Within GGA-PBE, V2CO in R-3m (-1% biaxial strain in the (0001) plane) is found to have a volume of 9.2 Å³/atom.

Within MACE-MPA-0 (machine-learned potential), ordered Ca0.5Ba0.5ZrO3 in P4/mmm is found to have an E_f of -3.30 eV atom⁻¹.

Within GGA-PBE, a sheet of GeSb2Te4 is found to have a cell length a of 4.257 Å, a mean NN distance of 2.983 Å, a thickness between the outermost atoms of 11.13 Å, a shortest Ge–neighbor distance in the first coordination shell of 2.833 Å and a longest Ge bond length in the first coordination shell of 2.833 Å.

Within GGA-PBEsol, Al3 As4 B1 in Amm2 (Imm2 order) is found to have a total energy with respect to the Amm2-ordered phase of 0.000 meV atom⁻¹.

Rh in Fm-3m was studied in GGA-PBE, where its volume equals 14.1 Å³/atom. In the lab, it shows a volume of 13.75 Å³/atom (diffraction).

Within HSE06@PBE, O7 Sb2 Sn2 in P2_1/c is found to have a calculated minimum direct band gap of 2.919 eV.

Within r²SCAN, a freestanding sheet of Ge1 Rh1 S6 Sn1 V1 (remark: doubtful) is found to have an EA of 4.00 eV.

Al1 In2 P2 Sb1 in I-4m2 (+0.75% biaxial strain in the (001) plane) was studied in GGA-PBE, where its volume equals 27.4 Å³/atom.